First-principles data

crystal  space group  case  experimental value  theory  remark  mean atomic volume [Å³ per atom]
rhombohedral Cu3PO4F3  #146  -  -  vdW-DF-cx  -  14.0
TaWMo2P4  Pmm2  +0.8% biaxial strain in the (001) plane  -  PET-OMat-S (machine-learned potential)  -  15.0
monoclinic MgHg3S2Se2  #8  -  -  DFT (LDA)  -  25.8
2H-CuAlO2  #194  -  volume 9.99 Å³/atom (diffraction)  DFT-r2SCAN  -  9.9
B1 ZrN  -  -  volume 11.99 Å³/atom (diffraction)  RPBE  -  12.3
V2Sb3O8  C2/c  -  -  PBE+U  -  14.1
tetragonal LaBiAl2O6  #121  +1.2% biaxial strain in the (001) plane  -  DFT-r2SCAN  -  11.0
monoclinic AuFeZr2F11  #12  -  -  PBE+U  -  15.8
wurtzite ZnTe  #186  +1.5% biaxial strain in the (0001) plane  unstrained ZnTe (P63mc): volume 27.59 Å³/atom (diffraction)  DFT-r2SCAN  -  29.0
cubic SrF2  Fm-3m  -0.5% biaxial strain in the (110) plane  unstrained SrF2 (Fm-3m): volume 16.26 Å³/atom (diffraction)  DFT-PBE  -  16.6
trigonal Se  #154  -  volume 27.10 Å³/atom (diffraction)  PET-MAD-S 1.6+D3(BJ) (machine-learned potential)  doubtful: it relaxed to a cell whose proportions differ from the given one's by over 8%  27.5
wurtzite GaAs  P63mc  +2.4% uniaxial strain along [11-20]  unstrained GaAs (F-43m): volume 22.59 Å³/atom (diffraction)  PET-OMAD-S (machine-learned potential)  -  23.0
orthorhombic GaTa  #65  -1.5% uniaxial strain along [010]  -  DFT (LDA)  -  15.7
orthorhombic TaVO5  #62  -1.2% biaxial strain in the (001) plane  unstrained TaVO5 (Pnma): volume 16.19 Å³/atom (diffraction)  DFT-PBEsol  -  16.4
orthorhombic SnGeO4  #31  +0.5% uniaxial strain along [100]  -  rigid-ion Morse (force field)  -  10.7
orthorhombic Sn2CTe6  #21  at 3 GPa  -  PET-OMat-S (machine-learned potential)  -  39.3
trigonal Ba2TiSbS6  #164  -  -  PET-OMAD-S (machine-learned potential)  -  23.9
Cu2GeSe3  Cc  -  volume 21.48 Å³/atom (293 K, diffraction)  DFT-PBE  -  23.3
cubic In  #229  -  In (I4/mmm): volume 25.49 Å³/atom (diffraction)  PET-MAD-S 1.6 (machine-learned potential)  -  26.4
Ge3Si3N8  P-6  -  -  SevenNet-0 (machine-learned potential)  -  11.6
rhombohedral InTiCN  #160  -  -  PET-MAD-S 1.6 (machine-learned potential)  -  11.5
orthorhombic HfZr2NbO8  #25  -  -  MACE-MPA-0 (machine-learned potential)  -  11.4
tetragonal MgY2Ge2  #127  +3% biaxial strain in the (100) plane  -  DFT (LDA)  -  22.0
NaCl  -  +3% uniaxial strain along [111]  unstrained NaCl (Fm-3m): volume 22.42 Å³/atom (295 K, diffraction)  PBE+D3  -  23.0
Fe2PtBC  Cmcm  -  -  DFT-PBE  -  9.9
tetragonal CsRb  #123  +1% biaxial strain in the (100) plane  -  PW91  -  103.9
orthorhombic Ga2AlNAs2  #44  -  -  DFT-PBE  -  18.6
monoclinic Pb2SeTe  #10  P2/m order  -  MACE-MPA-0 (machine-learned potential)  -  32.8
rock-salt AgBr  Fm-3m  -0.5% biaxial strain in the (111) plane  unstrained AgBr (Fm-3m): volume 24.04 Å³/atom (diffraction)  PET-MAD-S 1.6+D3(BJ) (machine-learned potential)  -  23.7
rhombohedral GaP  #166  at 12 GPa  GaP (F-43m) at ambient pressure: volume 20.24 Å³/atom (diffraction)  DFT (LDA)  -  17.6
tetragonal TeMoO6  #99  -  -  SevenNet-l3i5 (machine-learned potential)  -  14.3
trigonal Mg3CdZn2S6  #156  -  -  MACE-MPA-0+D3(BJ) (machine-learned potential)  -  21.9